DFT results

## Ba<sub>9</sub>La<sub>3</sub>Mg<sub>5</sub>Nb<sub>7</sub>O<sub>36</sub> (Pmm2)
DFT-r2SCAN results
energy above hull: 30 meV/atom
cohesive energy: 6.34 eV/atom
density: 6.16 g/cm³

## RbZn<sub>2</sub>InCl<sub>6</sub> (C2/c)
r2SCAN+rVV10 results
formation energy: -1.51 eV per atom

## SrAgBi<sub>2</sub> (I4/mmm)
r2SCAN+rVV10 results
remark: metallic, and in good metals electrons carry most of the heat
bulk over shear modulus: 2.41
longitudinal sound speed: 2.68 km/s
transverse sound speed: 1.39 km/s
mean sound speed: 1.55 km/s
Debye temperature: 151 K
minimum lattice thermal conductivity: 0.32 W/(m K)

## MgRh<sub>2</sub>SnO<sub>6</sub> (R3)
DFT-r2SCAN results
bulk over shear modulus: 2.26
longitudinal sound speed: 6.92 km/s
transverse sound speed: 3.65 km/s
mean sound speed: 4.08 km/s
Debye temperature: 549 K
minimum lattice thermal conductivity: 1.6 W/(m K)

## CrAg2Au8 (P-1)
DFT-r2SCAN results
nearest neighbours (Au–Au): 2.82 Å
nearest neighbours (Cr–Au): 2.85 Å
nearest neighbours (Ag–Au): 2.87 Å

## Ba<sub>2</sub>CaF<sub>8</sub> (Cm)
DFT-r2SCAN results
bulk over shear modulus: 2.25
longitudinal sound speed: 4.38 km/s
transverse sound speed: 2.31 km/s
mean sound speed: 2.59 km/s
Debye temperature: 310 K
minimum lattice thermal conductivity: 0.81 W/(m K)

## C<sub>6</sub>H<sub>4</sub>BO<sub>2</sub>Cl (C2/c)
r2SCAN+rVV10 results
volume: 10.9 Å³ per atom
measured: volume = 11.58 Å³/atom (120 K, diffraction)

## Li<sub>2</sub>Ni(PO<sub>4</sub>)F (Pnma)
r2SCAN+U results
nearest neighbours (P–O): 1.53 Å
nearest neighbours (Li–F): 1.85 Å
nearest neighbours (Li–O): 1.97 Å
nearest neighbours (Ni–O): 2.01 Å

## Tl<sub>4</sub>Ca<sub>3</sub>F<sub>10</sub> (I4/mmm)
DFT-r2SCAN results
energy above hull: 50 meV/atom
cohesive energy: 4.46 eV/atom
density: 6.04 g/cm³
formation energy with spin-orbit coupling: -3.036 eV/atom

## BaZnNpO5 (C2/c)
DFT-r2SCAN results
formation energy: -2.80 eV per atom

## C<sub>24</sub>H<sub>30</sub>N<sub>4</sub>O<sub>6</sub>P<sub>2</sub> (P-1)
r2SCAN+rVV10 results
hole mass (at 22° from [110]): 17 m_e
hole mass (at 12° from [101]): 40 m_e

## VIr2Zn (P4/mmm)
DFT-r2SCAN results
mean Bader basin volume (V): 8.5 Å³
mean Bader basin volume (Ir): 18.0 Å³
mean Bader basin volume (Zn): 10.2 Å³

## Zr<sub>6</sub>FeSe<sub>2</sub> (P-62m)
DFT-r2SCAN results
mean spins with what they induce (Fe): 1.17 μB

## RbAg<sub>2</sub>Cd<sub>2</sub>Cl<sub>7</sub> (I4/mmm)
r2SCAN+rVV10 results
field gradient Vzz (Cd): -4.67 ×10²¹ V/m²
field gradient's asymmetry (Cd): 0.00

## Li<sub>2</sub>CdPb (F-43m)
DFT-r2SCAN results
colour CIELAB (L*): 77
colour CIELAB (a*): 2
colour CIELAB (b*): -12
colour CIELAB (C*): 13

## V6SiSb (Pm-3)
DFT-r2SCAN results
states at the Fermi level: 1.06 per eV per atom